Simulation summary

DFT-PBEsol gives InBN2 (space group P3m1, No. 156) a volume of 10 Å³ per atom.

SCAN predicts that La3Ir2 (space group R-3, No. 148) has a density of states within about 0.4 eV of the Fermi level of 0.763 states/eV per atom.

DFT-PBEsol predicts that MgSiN2 (space group P3m1) has a shear modulus (Hill average) of 82.43 GPa, a Young's modulus (Hill average) of 210.8 GPa, an elastic constant C11 of 298.0 GPa, an elastic constant C12 of 110.7 GPa and an elastic constant C13 of 71.69 GPa. Measurements on MgSiN2 (Pna21) find a shear modulus of 113 GPa (powder) and a Young's modulus of 281 GPa (powder).

B3LYP gives K2PbSnBr6 (space group P4/mmm, No. 123) a computed band gap of 1.9 eV.

SevenNet-0 (machine-learned potential) predicts that CrTe2 (space group Pa-3) (remark: doubtful: it includes the strain energy of another functional's geometry) has a formation energy of -0.2 eV per atom.

GLLB-SC predicts that AlB3N4 (space group Imm2, No. 44) (at 6 GPa) has an electron effective mass of 0.67 electron masses.

DFT-PBEsol gives HfZrCN (space group P2/m, No. 10) (-1.5% uniaxial strain along [001], other dimensions held) a mean distance to the nearest neighbour of 2.269 Å, a shortest distance from N to its first shell of neighbours of 2.276 Å and a longest distance from N to its first shell of neighbours of 2.297 Å.

DFT (LDA) predicts that PbSb2Te4 (space group R-3m) (+1.5% biaxial strain in the (0001) plane) has an energy relative to the unstrained cell of 3.155 meV/atom and a mean in-plane stress, positive in tension of 1.058 GPa.